{"formula": "Y2CoOs3Si4", "sg": "P-4m2", "xc": "r²SCAN", "enthalpy of formation [eV/atom]": -0.77}
{"formula": "Hg₃Te₂Se", "sg": "No. 5", "xc": "r2SCANh", "theoretical direct band gap [eV]": 1.56, "crystallographic density Dx [g/cm^3]": 8.27, "decomposition energy (negative if stable) [meV atom⁻¹]": 32}
{"formula": "Al₃BN₄", "sg": "No. 31", "xc": "r²SCAN", "bulk modulus B [GPa]": 241}
{"formula": "CaGeO3 perovskite", "sg": "Pnma", "case": "ion: Mn2+, site: Ca", "xc": "a hybrid's calculation of manganese's light (HSE06 ΔSCF on r2SCAN+U's structure, scaled to measurement)", "Mn²⁺ photoluminescence (PL) energy [eV]": 2.15}
{"formula": "NiAg4O", "sg": "I4/mmm", "xc": "r²SCAN", "maximum local magnetic moment [Bohr magnetons]": 1.26, "μ0M [T]": 0.00, "absolute DOS spin polarization at EF [%]": 0.00, "energy by which FM order is favored over the best competing order [meV per magnetic atom]": -62}
{"formula": "Ca6NiAu5", "sg": "P4/mmm", "case": "(113) surface, no spin", "xc": "r²SCAN", "surface energy per unit area [J/m2]": 0.70}
{"formula": "SrCa(O₂)₂", "sg": "No. 5", "xc": "HSE", "theoretical direct band gap [eV]": 5.26}
{"formula": "Pt₃Au (0001)", "sg": "No. 166", "xc": "RPA, on RPBE's structures", "adsorption energy of CO in the random phase approximation [eV]": -1.39}
{"formula": "PdCr₂O₆", "sg": "No. 136", "xc": "r²SCAN", "magnetic moment per atom [μ_B/atom]": 0.00}
{"formula": "Zn2PCl", "sg": "I-42d", "xc": "r2SCAN+rVV10", "magnetic moment per atom [μ_B/atom]": 0.00}
{"formula": "In₃GaO₆", "sg": "No. 33", "xc": "HSE", "theoretical direct band gap [eV]": 2.93, "bandgap calculated with spin–orbit coupling (SOC) [eV]": 2.93, "crystallographic density Dx [g/cm^3]": 6.66, "decomposition energy (negative if stable) [meV atom⁻¹]": 40}
{"formula": "chalcopyrite-type CuPN₂", "xc": "r²SCAN", "modulus of rigidity [GPa]": 108, "Young's modulus E [GPa]": 279}